Calculated properties

formula; symmetry; system; theory; remark; volume [Å³/atom]; lab value
CaMnRhAs2; F222; -; r²SCAN; -; 17; -
HfS2; R-3m; -0.5% uniaxial strain along [0001]; r2SCAN+D3(BJ); -; 23; -
cubic double perovskite MnSr2TeO6; -; -; BEEF-vdW; not the ground state; 14; -
Zr3MgN; Pm-3m; -; mBEEF; -; 18; -
Al4Ni; R-3m; -; DFT-LDA; -; 14; -
V3HfC4; Pm-3m; -; HSE; -; 10; -
CdCo2Sc; C2/m; -; GGA-PBEsol; -; 14; -
NaAuF2; P63/mmc; -; PET-MAD-S 1.6 (machine-learned potential); -; 13; -
ordered Ta0.75Nb0.25Cr2; P-4m2; -; HSE; -; 13; -
La3RuZn2; P4/mmm; -; GGA-PBEsol; -; 24; -
LiZrPtGa; F-43m; -; SCAN+rVV10; -; 15; -
SnTe; Pnma; -3% biaxial strain in the (100) plane; r2SCAN+rVV10; -; 31; unstrained SnTe (Fm-3m): volume = 31.45 Å³/atom (diffraction)
Pt; -; +1% uniaxial strain along [001]; OFR2; -; 15; unstrained Pt (Fm-3m): volume = 15.09 Å³/atom (diffraction)
Fe2RbAs2; I4/mmm; -; PET-OMat-S (machine-learned potential); doubtful: it relaxed to a cell whose proportions differ from the given one's by over 8%; 21; -
V2MnS4; P-1; -; SevenNet-0 (machine-learned potential); not the ground state; 15; -
FeCoSnSi3; C2; -; PET-OMat-S (machine-learned potential); -; 14; -